DFT results

According to GGA-PBEsol, Al₃NPSb (P3m1) has an a of 3.675 Å, a unit-cell parameter c of 9.699 Å, a crystallographic density Dx of 3.626 g/cm3, a ⟨dNN⟩ of 2.179 Å, a d_min(Al–first shell) of 1.863 Å and a maximum distance from Al to its first-shell neighbors of 2.379 Å. At the GGA-PBEsol level, PbFe₂SnO₆ (R3) shows an a of 5.386 Å, a unit-cell parameter c of 14.10 Å, a crystallographic density Dx of 7.504 g/cm3, a ⟨dNN⟩ of 2.006 Å, a d_min(Pb–first shell) of 2.421 Å and a maximum distance from Pb to its first-shell neighbors of 2.586 Å. At the rev-vdW-DF2 level, WMoSe4 (Pmma) shows an a of 13.08 Å, a length of lattice vector b of 3.302 Å, a unit-cell parameter c of 5.721 Å, a crystallographic density Dx of 8.004 g/cm3 and a ⟨dNN⟩ of 2.539 Å. At the GGA-PBEsol level, TiMo3Al2C2 (P3m1) shows an a of 3.000 Å, a unit-cell parameter c of 13.42 Å, a crystallographic density Dx of 6.571 g/cm3, a ⟨dNN⟩ of 2.258 Å, a d_min(Mo–first shell) of 2.098 Å and a maximum distance from Mo to its first-shell neighbors of 2.102 Å. According to GGA-PBEsol, SnWO₅ (Pm) has an a of 3.794 Å, a length of lattice vector b of 3.778 Å, a unit-cell parameter c of 6.730 Å, a crystallographic density Dx of 6.650 g/cm3, a ⟨dNN⟩ of 1.898 Å and a β (conventional cell) of 98.01 deg. According to GGA-PBEsol, Sr₂Hg₄TlIn (R3̄m) has an a of 5.283 Å, a unit-cell parameter c of 25.95 Å, a crystallographic density Dx of 10.30 g/cm3 and a ⟨dNN⟩ of 3.215 Å. According to GGA-PBE, InSn (Cmme) has an a of 4.573 Å, a length of lattice vector b of 4.631 Å, a unit-cell parameter c of 10.56 Å, a crystallographic density Dx of 6.937 g/cm3, a ⟨dNN⟩ of 3.254 Å and a d_min(In–first shell) of 3.254 Å. According to PBE+D3(BJ), HfSeTe (P3m1) has an a of 3.798 Å, a unit-cell parameter c of 6.381 Å, a crystallographic density Dx of 8.020 g/cm3 and a ⟨dNN⟩ of 2.735 Å. According to GGA-PBE, TiMo₂NiSi₄ (Pm) (-2% uniaxial strain along [100]) has an a of 4.672 Å, a length of lattice vector b of 4.345 Å, a unit-cell parameter c of 5.455 Å, a crystallographic density Dx of 6.217 g/cm3, a ⟨dNN⟩ of 2.411 Å and a d_min(Ni–first shell) of 2.298 Å. At the GGA-PBEsol level, InAuO (P4̄2m) (at 4 GPa) shows an a of 4.984 Å, a unit-cell parameter c of 9.009 Å, a crystallographic density Dx of 9.728 g/cm3, a ⟨dNN⟩ of 2.064 Å, a d_min(O–first shell) of 1.994 Å and a maximum distance from O to its first-shell neighbors of 2.156 Å. At the r²SCAN level, HfWMo₂N₄ (C2/m) (+2% biaxial strain in the (001) plane) shows an a of 12.72 Å, a length of lattice vector b of 2.982 Å, a unit-cell parameter c of 4.975 Å, a crystallographic density Dx of 11.76 g/cm3, a ⟨dNN⟩ of 2.204 Å and a d_min(W–first shell) of 2.223 Å. At the GGA-PBEsol level, L10 NiFe (P4/mmm) shows an a of 2.467 Å, a unit-cell parameter c of 3.534 Å, a crystallographic density Dx of 8.841 g/cm3, a ⟨dNN⟩ of 2.467 Å, a d_min(Ni–first shell) of 2.467 Å and a maximum distance from Ni to its first-shell neighbors of 2.483 Å. As measured, it has a = 2.533, c = 3.582 Å (diffraction). As measured, NiFe (tetrataenite, P4/mmm) has a density of 8.275 g/cm³ (calculated from cell). At the r²SCAN+D3(BJ) level, PbHgTe₂ (R3m) (+1.2% biaxial strain in the (0001) plane) shows an a of 4.621 Å, a unit-cell parameter c of 25.14 Å, a crystallographic density Dx of 7.106 g/cm3, a ⟨dNN⟩ of 2.903 Å, a d_min(Hg–first shell) of 2.755 Å and a maximum distance from Hg to its first-shell neighbors of 3.066 Å. At the GGA-PBEsol level, Mg₄CuGaO₆ (P2/m) (at 4 GPa) shows an a of 5.180 Å, a length of lattice vector b of 2.998 Å, a unit-cell parameter c of 7.228 Å, a crystallographic density Dx of 4.840 g/cm3, a ⟨dNN⟩ of 2.003 Å and a d_min(Ga–first shell) of 1.902 Å. According to r²SCAN, ZrTiWSi6 (P2) has an a of 4.777 Å, a length of lattice vector b of 6.586 Å, a unit-cell parameter c of 4.779 Å, a crystallographic density Dx of 6.228 g/cm3, a ⟨dNN⟩ of 2.552 Å and a β (conventional cell) of 119.4 deg. According to GGA-PBEsol, ScAl5N6 (C2/m) (-2% uniaxial strain along [010]) has an a of 5.084 Å, a length of lattice vector b of 8.598 Å, a unit-cell parameter c of 5.080 Å, a crystallographic density Dx of 4.197 g/cm3, a ⟨dNN⟩ of 1.999 Å and a d_min(Sc–first shell) of 2.120 Å.